Task: estimate the r2SCANh result for the point defect Al$_\text{Zn}$ in Sr$_2$ZnNSb [No. 11] (1-in-8 replacement) (remark: doubtful: the cell's symmetry or starting geometry may have kept it from a lower structure).
Answer: calculated largest energy gap near the Fermi level 0.530 eV

Task: estimate the HSE result for ilmenite-type MgGeO3 [R-3].
Answer: calculated largest energy gap near the Fermi level 5.952 eV and calculated highest occupied to lowest unoccupied eigenvalue gap 5.952 eV
Experiment gives MgGeO3 (Pbca) an optical gap of 5.68 eV (polycrystal, 295 K, diffuse reflectance).

Q: What does GGA-PBEsol give for the point defect H$_\text{i}^{0}$ in RbTl$_3$I$_4$ [No. 65] (32 atoms per supercell)?
A: The calculated largest energy gap near the Fermi level is 1.090 eV and the calculated highest occupied to lowest unoccupied eigenvalue gap is 0.516 eV.

Task: estimate the GGA-PBEsol result for the point defect In$_\text{V}$ in BaVF$_6$ [No. 166] (doped with 12.5% indium).
Answer: calculated largest energy gap near the Fermi level 2.793 eV and calculated highest occupied to lowest unoccupied eigenvalue gap 0.000 eV

Q: What does HSE give for S substituting for O (site 1 of 3) in LaB3O6 [C2/c] (1 in 36)?
A: The calculated largest energy gap near the Fermi level is 5.863 eV and the calculated highest occupied to lowest unoccupied eigenvalue gap is 5.863 eV.

Q: What does r²SCAN give for Al7P5As2 [R3m]?
A: The calculated largest energy gap near the Fermi level is 1.574 eV and the calculated highest occupied to lowest unoccupied eigenvalue gap is 1.574 eV.

Q: What does LDA give for β-aluminium titanate?
A: The calculated largest energy gap near the Fermi level is 2.960 eV and the calculated highest occupied to lowest unoccupied eigenvalue gap is 2.960 eV.

Task: estimate the SCAN result for SnGeSi [No. 119].
Answer: calculated largest energy gap near the Fermi level 0.383 eV and calculated highest occupied to lowest unoccupied eigenvalue gap 0.383 eV